AcAl11SiO17N2 (P63mc, no. 186); r2SCAN; atomic volume 9.4 Å^3/atom
SiBS3 (P-3, no. 147); r2SCAN; ρ 2.14 g/cm³; E_hull (compound itself excluded from the hull) 148 meV per atom; cohesive energy per atom 4.44 eV/atom
thallium hafnium selenide TlHfSe2 (P-3m1, no. 164); r2SCAN+rVV10; atomic volume 25.4 Å^3/atom
NaMgF3 (Cmcm); r2SCAN; ρ 3.18 g/cm³; E_hull (compound itself excluded from the hull) 28 meV per atom; cohesive energy per atom 4.57 eV/atom [measured: NaMgF3 (orthorhombic perovskite (neighborite), Pnma): density = 3.06 g/cm³]
AsH3 on a Ge–Ge dimer of Si(100) at −2% strain; PySCF (PBE-D3); binding energy of the molecularly adsorbed state 0.661 eV; activation energy for hydrogen transfer 0.404 eV; E_bind (dissociative adsorption) 2.10 eV; energy gain upon dissociation 1.44 eV
GaAs with 10^17.5 cadmium dopant atoms per cubic centimetre, synthesized at 475 °C with the anion share set to 0.4; our DFT code (r2SCAN) (remark: an upper limit); log₁₀ of the concentration of compensating charges in cm⁻³ 12
Al2O3: α-Al2O3 with 1 Hf and 1 Mg added, and 3 Al removed, in charge state −1, structure 9d2044; our DFT code (PBEsol); E_rel (start = 0) 1.28 eV
Sr2AlH4I3 (P21, no. 4); r2SCAN+rVV10; ρ 3.62 g/cm³; E_hull (compound itself excluded from the hull) 40 meV per atom; cohesive energy per atom 3.14 eV/atom
BeO (Pbam); r2SCAN+rVV10; net magnetization 0.00 μ_B/atom
LiMoO3Cl (P21/m, no. 11); r2SCAN+D4; ρ 3.51 g/cm³; E_hull (compound itself excluded from the hull) 69 meV per atom
YNiGa intermetallic (Pnma, no. 62); r2SCAN; net magnetization 0.00 μ_B/atom
Ta2VO6(AsO4) (P21/c, no. 14); r2SCAN+rVV10; formation energy from the elements -2.54 eV/atom
K3Ir4Sn4 intermetallic (I-43m, no. 217), (110) facet; r2SCAN+rVV10; electron work function 2.57 eV
CuInSe2 grown at 950 °C (anion share 0.95, Cu share 1) with Mg at a doping level of 10^19.9 cm⁻³; HSE (33% exact exchange) defect energies with mass action; log₁₀ of the hole density in cm⁻³ 19.83; log₁₀ of the concentration of compensating charges in cm⁻³ 19.35; dopant supersaturation -0.257 eV
ThPa9 (P4/nmm); r2SCAN; formation energy from the elements 0.04 eV/atom
ThPd2GeSi (I4mm, no. 107); r2SCAN+rVV10; net magnetization 0.00 μ_B/atom
Ta7Nb2Bi (C2/m); r2SCAN+rVV10; calculated band gap E_g 0.00 eV
recoiling indium atom in −2.5%-strained InP; PBEsol; relaxation volume ΔV per pair -14.6 Å3
LaB2 (P6/mmm); PBE; net magnetization 0.00 μ_B/atom
YTi6Rh3 intermetallic (Cmcm, no. 63), compare: mixture; LDA against the same mixture; LDA energy relative to the mixture of competing phases 31 meV per atom
ThPa3 intermetallic (Pm-3m, no. 221); PBE; calculated band gap E_g 0.00 eV
beta-cadmium hydroxide; r2SCAN+rVV10; formation energy from the elements -1.19 eV/atom [measured: formation enthalpy = -561.1 kJ/mol (at 298 K)]
Tb2W2Si2C (C2/m, no. 12), (001) facet; RPBE; RPBE-calculated hydrogen adsorption energy ΔE_H* -0.68 eV; RPBE-calculated nitrogen adsorption energy ΔE_N* -0.78 eV; hydrogen adsorption energy minus nitrogen adsorption energy calculated with the RPBE functional 0.10 eV
cubic CaSiO3 perovskite (Pm-3m); r2SCAN; formation energy from the elements -3.08 eV/atom [measured: CaSiO3 (phase not stated): formation enthalpy = -1584 kJ/mol (298 K)]